First-principles data

Calculations on CuAgSF6 (space group P1) with r²SCAN+rVV10 yield a density ρ of 4.24 g/cm^3, an energy relative to the most stable decomposition products of 99 meV atom⁻¹ and a cohesive energy of 3.30 eV per atom. Calculations on Os3PaB (space group P6_3/mmc) with DFT (r2SCAN) yield an E_f of -0.3 eV per atom. Calculations on ZnHg2S3 (space group P4_2/mmc) with r²SCAN+rVV10 yield a calculated band gap of 0.0 eV. With r²SCAN+U, we obtain for FeO (space group C2/c) a largest atomic magnetic moment of 3.35 Bohr magnetons, a saturation magnetization of 0.00 T and an energy change from FM to the most stable non-FM ordering of -60 meV per magnetic atom. Experiment gives FeO (Fm-3m) an ordered moment of 4.03 μB (for Fe, for the composition Fe₀.₉₉O, at 8 K, by neutron diffraction, on a powder). With a learned potential, on a structure that the potential relaxed and DFT didn't, we obtain for ScTe2 (space group P1) a mean atomic volume of the structure optimised with a machine-learned potential and not with DFT of 30.81 Å^3/atom, an E_f (MLIP energy and geometry, not DFT-relaxed) of -1.094 eV per atom and a ML-potential decomposition energy (negative if stable, structure relaxed by the potential and not by DFT) of 84 meV atom⁻¹. With r²SCAN+U, we obtain for Tb2Ru2O7 (space group Fd-3m) (remark: 4f moments left out; the magnetic order is undecided) a net magnetization of 0.0 μB/atom. Calculations on V3ScSr4O12 (space group Im-3m) with DFT (r2SCAN) yield a density ρ of 5.21 g/cm^3, an energy relative to the most stable decomposition products of 41 meV atom⁻¹, a cohesive energy of 6.10 eV per atom and a N(EF) of 0.19 per eV per atom. Calculations on the (110) surface of Mn4CoAu (space group P42/mmc) with DFT (r2SCAN) yield a surface energy γ of 1.6 J/m². Calculations on Li6Ni3Fe5CrO15 (space group C2/c) with r²SCAN+U yield a net magnetization of 0.0 μB/atom. Calculations on VGaFe2O6 (space group P1) with r²SCAN+U yield a modulus of elasticity in shear of 66 GPa and a tensile modulus of 174 GPa. Calculations on Co16Mn7ScSi8 (space group Fm-3m) with DFT (r2SCAN) yield a V/N of 11 Å^3/atom. Calculations on AlPO4 (space group P1) with DFT (r2SCAN) yield a modulus of elasticity in shear of 34 GPa and a tensile modulus of 79 GPa. In the lab, AlPO4 (α-quartz type, P3121) shows a shear modulus of 33.02 GPa (298 K, Hill average from single-crystal constants, ultrasonic pulse). Calculations on NbAlPtO6 (space group P2_1) with DFT (r2SCAN) yield a calculated band gap of 1.5 eV. With r²SCAN+rVV10, we obtain for Mg3Y2P4 (space group P2/m) an E_f of -1.3 eV per atom. Calculations on YMnO5B (space group P2_12_12_1) with r²SCAN+U yield a largest atomic magnetic moment of 2.54 Bohr magnetons, a saturation magnetization of 0.00 T and an energy change from FM to the most stable non-FM ordering of -4 meV per magnetic atom. With r²SCAN+rVV10, we obtain for Nb2SeS2 (space group P21/m) a V/N of 19 Å^3/atom. With DFT (r2SCAN), we obtain for Fe2ScSi2 (space group I4/mmm) a V/N of 14 Å^3/atom. When Fe2ScSi2 (Pbcm) is measured, the volume is 13.44 Å³/atom (diffraction). With r²SCAN+U+rVV10, we obtain for SnGaF7 (space group P-1) a calculated smallest direct gap of 3.99 eV. With DFT (r2SCAN), we obtain for V3Cu2 (space group Fmmm) (remark: the magnetic order is undecided) a largest atomic magnetic moment of 0.40 Bohr magnetons, a saturation magnetization of 0.00 T, an absolute value of the spin polarization at EF of 0.00 % and an energy change from FM to the most stable non-FM ordering of -1 meV per magnetic atom. Calculations on mullite-type Fe4Bi2O9 with r²SCAN+U yield a V/N of 14 Å^3/atom. Measurements on it find a volume of 13.34 Å³/atom (diffraction). With r²SCAN+rVV10, we obtain for TcClF3 (space group P21/c) a density ρ of 3.75 g/cm^3, an energy relative to the most stable decomposition products of 22 meV atom⁻¹ and a cohesive energy of 4.15 eV per atom. With DFT (r2SCAN), we obtain for the (100) surface plane of Ti3AlYCa3O12 (space group P1) a surface energy γ of 1.4 J/m². With r²SCAN+rVV10, we obtain for SmCsSe2 (space group R-3m) (remark: 4f moments left out) a net magnetization of 0.0 μB/atom. Calculations on Ni3Cd4Mg14O21 (space group C2/m) with r²SCAN+U yield a modulus of elasticity in shear of 103 GPa and a tensile modulus of 255 GPa.